| formula | space group | case | functional | remark | result | expt. |
|---|---|---|---|---|---|---|
| trigonal zinc silicon nitride (ZnSiN2) | P3m1, #156 | under uniaxial strain of -1% in the [0001] direction | GGA-PBEsol | - | lattice parameter along the a axis 3.050 Å; unit-cell edge length c 5.158 Å; D_calc 4.853 g cm⁻³; average nearest-neighbor distance 1.778 Å; shortest bond length from Si to its first coordination sphere 1.652 Å; d_max from Si to its first coordination shell 1.652 Å | - |
| trigonal S2SeSn3 | P-3m1, #164 | - | r²SCAN | - | elastic stiffness constant C44 48.24 GPa; Poisson's ratio (Hill) 0.261; polycrystalline longitudinal elastic wave velocity vl 4.269 km s⁻¹; polycrystalline transverse sound velocity 2.427 km s⁻¹; Debye temperature (elastic) 273.3 K | - |
| TiNb3Co8 | P-4m2 | -1.5% biaxial strain in the (001) plane | MACE-MPA-0 (machine-learned potential) | - | mean atomic volume 12.6 Å³/atom | - |
| MgB2Cl8 | P-3m1 | - | HSE06 | - | theoretical band gap 4.90 eV | - |
| cubic Co4MoTa | F-43m, #216 | - | PET-OMat-S (machine-learned potential) | - | bulk modulus 214 GPa | - |
| tetragonal Ga6N8SiZn | P-42m, #111 | +2.4% shear, axes [110] and [001] | GGA-PBEsol | - | theoretical band gap 1.66 eV | - |
| Li2AgF4 | Cmmm | - | SevenNet-0 (machine-learned potential) | without LO-TO splitting | maximum zone-center phonon frequency (no LO-TO splitting) 399 cm^-1 | - |
| MnP-type iron arsenide | Pnma, #62 | - | MACE-MPA-0 (machine-learned potential) | - | mean atomic volume 13.2 Å³/atom | volume 13.82 Å³/atom (diffraction) |
| tetragonal CuNi2 | I4/mmm, #139 | under biaxial strain of +2% in the (001) plane, other dimensions fixed | GGA-PBEsol | - | net spin moment 0.32 Bohr magnetons per atom | - |
| tetragonal AgAuHgSe4Si | I-4, #82 | - | PET-OMAD-S (machine-learned potential) | without LO-TO splitting | maximum zone-center phonon frequency (no LO-TO splitting) 383 cm^-1 | - |
| orthorhombic AsBrCaMg | Pmm2, #25 | with the lattice vectors of CaMgAsI | HSE06 | - | theoretical smallest direct gap 1.899 eV | - |
| orthorhombic Br8PdPt | Imm2, #44 | - | PET-MAD-S 1.6 (machine-learned potential) | without LO-TO splitting | maximum zone-center phonon frequency (no LO-TO splitting) 252 cm^-1 | - |
| trigonal AlGaN2 | P3m1, #156 | biaxially strained by +1.2% in the (0001) plane | MACE-MPA-0+D3(BJ) (machine-learned potential) | - | E_strain 4.155 meV atom⁻¹; direction-averaged in-plane stress σip (positive for tension) 4.973 GPa | - |
| lonsdaleite (carbon) | P63/mmc, #194 | under biaxial strain of -4.5% in the (10-10) plane, other dimensions fixed | GW (G0W0@LDA) | - | theoretical smallest direct gap 5.854 eV | unstrained C (diamond, Fd-3m): smallest direct gap 7.5 eV (approximate) |
| rhombohedral Al3InO6 | R3, #146 | biaxially strained by +2% in the (0001) plane | HSE06@PBE | - | theoretical smallest direct gap 5.150 eV | - |
| HgZnS2 | Cm | +0.8% biaxial strain in the (001) plane | Stillinger-Weber (force field) | - | mean atomic volume 22.5 Å³/atom | - |
| hexagonal Ni6TaW | P-6m2, #187 | biaxially strained by -1.6% in the (0001) plane | r²SCAN | - | lattice parameter along the a axis 4.974 Å; unit-cell edge length c 4.320 Å; D_calc 12.86 g cm⁻³; average nearest-neighbor distance 2.466 Å; shortest bond length from Ni to its first coordination sphere 2.437 Å; d_max from Ni to its first coordination shell 2.610 Å | - |
| Hf2ZrSnO8 | Pmm2 | - | MACE-MPA-0 (machine-learned potential) | - | mean atomic volume 11.5 Å³/atom | - |
| tetragonal C5Si4Sn | I-4m2, #119 | - | GGA-PBEsol | - | lowest optical phonon frequency at Γ (imaginary shown as negative) 139.6 cm^-1 | - |
| MoS2SeTeW | - | 2D form, uniaxial strain of -0.8% parallel to the shortest primitive vector | Stillinger-Weber (force field) | - | E_strain 0.593 meV atom⁻¹; uniaxial stress as force per unit width (positive for tension) -0.764 N/m | - |
| fluorite-type SrCl2 | Fm-3m | - | GGA-PBE | without LO-TO splitting | maximum zone-center phonon frequency (no LO-TO splitting) 171 cm^-1 | - |
| Cl2InSe2Y | - | 2D form, with the lattice vectors of YInTe2Cl2 | HSE06@PBE | - | theoretical band gap 3.27 eV | - |
| cubic BaPPt | P213, #198 | under uniaxial strain of -3% in the [111] direction | GGA-PBEsol | - | near-Fermi-level density of states (DOS, window half-width ≈ 0.4 eV) 0.405 states/eV per atom; E_strain 7.054 meV atom⁻¹; longitudinal stress in uniaxial tension (+) or compression (−) -3.151 GPa | - |
| tetragonal B2NP | P-4m2, #115 | - | GGA-PBEsol | - | enthalpy of formation -0.52 eV per atom | - |